When neutral Pt on the In site in fluorite-type PtIn₂ (24-atom simulation cell) is calculated with PBEsol, the mean outward relaxation of the nearest neighbours around the defect is -0.013 Å and the largest displacement magnitude among host-lattice atoms is 0.068 Å.
We ran LDA on a neutral vacant Mg site in ordered Mg₀.₅Zn₀.₅O (R3̄m, No. 166) (32-atom supercell, referenced to the pure elements) (remark: doubtful: it includes the strain energy of another functional's geometry) and found that its formation energy is 8.4 eV.
When Si₅Ge₂C (P4̄2m, No. 111) is calculated with r2SCAN+rVV10, the polycrystalline longitudinal elastic wave velocity vl is 7.794 km/s, the vt (polycrystal) is 4.698 km/s and the Debye temperature derived from elastic moduli is 593.2 K.
When InSn (P4/mmm) is calculated with PET-OMAD-S (machine-learned potential), the average volume per atom is 26 Å^3/atom.
When the (111) facet of vacancy-ordered double perovskite cesium hexachlorotungstate(IV) (6.1 Å slab) is calculated with PBEsol (remark: doubtful: the average over energy may be far from the value at the Fermi level itself, and can even change the other way), the density of states within about 0.2 eV of the Fermi energy is 1.548 states/eV per atom.
When ZnCdAl4O8 (F-43m) is calculated with LDA, the bulk modulus B0 is 199 GPa.
When IrNiSi₂ (010) (Pmc2₁, No. 26) (17.9 Å slab) is calculated with PBE, the work function φ is 4.7 eV.
When Ta incorporated on the Ti sublattice in Pb₃ZrTi₂O₉ (Cmm2, No. 35) (1-in-4 replacement) is calculated with PBE, the substitution energy E_sub is 1.3 eV.
We ran PBE on Bi incorporated on the Si sublattice in HgZnSiSe₄ (I4̄, No. 82) (1-in-5 replacement) and found that its cell spin magnetic moment is 1 μ_B and its maximum site-projected spin moment is 0.213 μ_B.
When a neutral O interstitial in ordered W₀.₅Mo₀.₅Si₂ (P2₁/m, No. 11) (24-atom supercell, referenced to the pure elements) is calculated with r²SCAN, the formation energy is 1.8 eV.
When NiFe (112̄0) (P6̄m2, No. 187) (4.9 Å slab) is calculated with PBEsol, the surface formation energy is 2.6 J/m².
We ran rev-vdW-DF2 on PbGe₃STe₂Se (Pm, No. 6) and found that its average volume per atom is 27 Å^3/atom.
When ordered Sn₀.₁₂₅Si₀.₈₇₅C (R3m, No. 160) is calculated with PBEsol, the cell parameter a is 3.140 Å and the c lattice constant is 61.85 Å.
We ran HSE03 on W3MoS8 (P-6m2) and found that its computed maximum bandgap in the neighbourhood of the Fermi energy is 1.192 eV and its computed ε(lowest unoccupied) − ε(highest occupied) is 1.192 eV. When Mo0.25W0.75S2 (alloy, P63/mmc) is measured, the band gap is 2.27 eV (1 layer, 300 K, scanning tunnelling spectroscopy).
We ran PBE on Au₂Cu₂InSn (100) (I4mm, No. 107) (6.0 Å slab) and found that its density of states within about 0.2 eV of the Fermi energy is 0.435 states/eV per atom.
We ran PBE on TlSe-type thallium indium telluride (101) (I4/mcm, No. 140) (10.7 Å slab) and found that its conduction band minimum below the vacuum level is 4.0 eV.
When the (11-20) surface of MnTe (P63/mmc) (4.0 Å film) is calculated with LDA, the surface formation energy is 0.6 J/m².
When Cd2Hg2TeSSe2 (Pm) is calculated with PBE, the average volume per atom is 31 Å^3/atom.
We ran LDA on LiIrGa₂ (110) (Fm3̄m, No. 225) (10.6 Å slab) and found that its density of states within about 0.2 eV of the Fermi energy is 0.407 states/eV per atom.
When a sheet of 1T-SnSe2 (P-3m1) (4 layers) is calculated with LDA, the energy of cleavage is 0.2 J/m².
We ran r²SCAN on Ti₃PdSi₄ (Pm, No. 6) and found that its formation energy is -0.6 eV per atom.
When Ta₂NbCN₂ (010) (Amm2, No. 38) (18.5 Å slab) is calculated with PBE, the work function φ is 4.5 eV.
When RhCoAs (Pnma) is calculated with PBE, the net magnetization is 0.1 Bohr magnetons per atom.
When S incorporated on the Cl sublattice in lithium zinc chloride (Li₂ZnCl₄) (I4₁/amd, No. 141) (1-in-16 replacement) is calculated with PBE0, the computed ε(lowest unoccupied) − ε(highest occupied) is 0.000 eV.
We ran SCAN on neutral Si on the Ni site in L21 Ni₂MnSi (32-atom supercell, referenced to the pure elements) (remark: doubtful: it includes the strain energy of another functional's geometry) and found that its formation energy is 1.9 eV.
We ran PBE+D4 on a 2D sheet of Sb₂SeTe₂ (R3m, No. 160) (layer number N = 1) (remark: doubtful) and found that its E_vac − E_VBM is 5.4 eV.
When a film, in (001) orientation, of elemental iron (Fe) (slab thickness of about 14 Å) is calculated with PBE (remark: doubtful), the computed E_gap is 0.0 eV.
When CdMg2ZnO4 (Amm2) is calculated with PBEsol, the formation energy is -1.9 eV per atom.
When ordered Sc₀.₆Al₀.₂Ga₀.₂N (Imm2, No. 44) is calculated with PET-OMat-S (machine-learned potential), the frequency of the highest optical mode at Γ in the computed cell is 662.2 cm-1.
We ran PBE on YSc₂F₉ (P3̄m1, No. 164) and found that its direction-averaged optical dielectric constant is 2.128, its long-wavelength index of refraction (isotropic average) is 1.459 and its birefringence Δn (ne − no) is 0.000.
We ran SevenNet-0 (machine-learned potential) on Cs₄Ga₃BSe₁₂ (P1, No. 1) and found that its isotropic shear modulus μ (Hill approximation) is 2.27 GPa, its polycrystalline Young's modulus (Hill) is 6.32 GPa, its frequency of the highest optical mode at Γ in the computed cell is 499.8 cm-1, its energy relative to the composition-weighted average of CsBSe₃ and CsGaSe₃ in their P21/c forms is 3.071 meV/atom, its νH is 0.391 and its polycrystalline longitudinal elastic wave velocity vl is 1.762 km/s.
We ran r²SCAN on TaNb₂AsP₂ (Cm, No. 8) (remark: doubtful: it includes the strain energy of another functional's geometry) and found that its energy relative to the composition-weighted average of Nb₃AsP₂ and Ta₃AsP₂ in their Cm forms is -0.114 meV/atom.